First-principles data

* 4H-SnS2 (space group P63mc): HISS computed widest gap near the Fermi level 2.555 eV, computed gap between filled and empty levels 2.555 eV; vs experiment: band gap 2.22 eV (4-layer polytype, optical absorption)
* Mo4SSe2Te5 (space group Cm): optB88-vdW computed widest gap near the Fermi level 0.675 eV, computed gap between filled and empty levels 0.675 eV
* ordered GaSe0.375S0.625 (space group P3m1): DD-r2SCANH computed widest gap near the Fermi level 2.623 eV, computed gap between filled and empty levels 2.623 eV
* ordered In0.25Ga0.5Al0.25P (space group Pm), Hg_In, sublattice concentration 1/4: DFT-r2SCAN computed widest gap near the Fermi level 1.367 eV, computed gap between filled and empty levels 0.000 eV
* In3Ga2AlP6 (space group Pm): DFT-HSE06 computed widest gap near the Fermi level 2.061 eV, computed gap between filled and empty levels 2.061 eV
* gamma-Y2Si2O7, Sb_Si, sublattice concentration 1/8: DFT-r2SCAN computed widest gap near the Fermi level 2.451 eV, computed gap between filled and empty levels 1.234 eV
* HSbS2 (space group P-1), V_Sb[0], 32-atom supercell: DFT-r2SCAN computed widest gap near the Fermi level 0.570 eV, computed gap between filled and empty levels 0.272 eV
* ordered In0.5Ga0.375Al0.125P (space group Pm), V_In[0] (site 1 of 4), 32-atom supercell: DFT-r2SCAN (remark: doubtful) computed widest gap near the Fermi level 0.978 eV
* Ag2ZnI4 (space group Pmn21): HSE12 computed widest gap near the Fermi level 3.628 eV, computed gap between filled and empty levels 3.628 eV
* ordered Cd0.25Hg0.5Zn0.25Te (space group P-4m2), V_Te[0] (next to 2 Hg and 2 Zn), 32-atom supercell: DFT-PBEsol computed widest gap near the Fermi level 0.454 eV, computed gap between filled and empty levels 0.454 eV
* 3R-LaCuO2, Eu_La, doped with 12.5% europium: HISS (remark: doubtful) computed widest gap near the Fermi level 3.622 eV
* Mg2CdSn3O6 (space group Cm): MS0 computed widest gap near the Fermi level 1.827 eV, computed gap between filled and empty levels 1.827 eV